crystal, symmetry, functional, ΔHf [eV atom⁻¹], lab value
hexagonal Ca1 Ge3 O13 Y4, No. 173, r²SCAN, -3.01, -
CrB-type HfAl, Cmcm, GGA-PBEsol, -0.40, formation enthalpy -79.79 kJ/mol (direct synthesis calorimetry)
orthorhombic LuSn2 intermetallic, No. 63, r²SCAN, -0.51, -
tetragonal AgCd2AlS4 (silver cadmium aluminum sulfide), No. 121, r²SCAN+rVV10, -0.84, -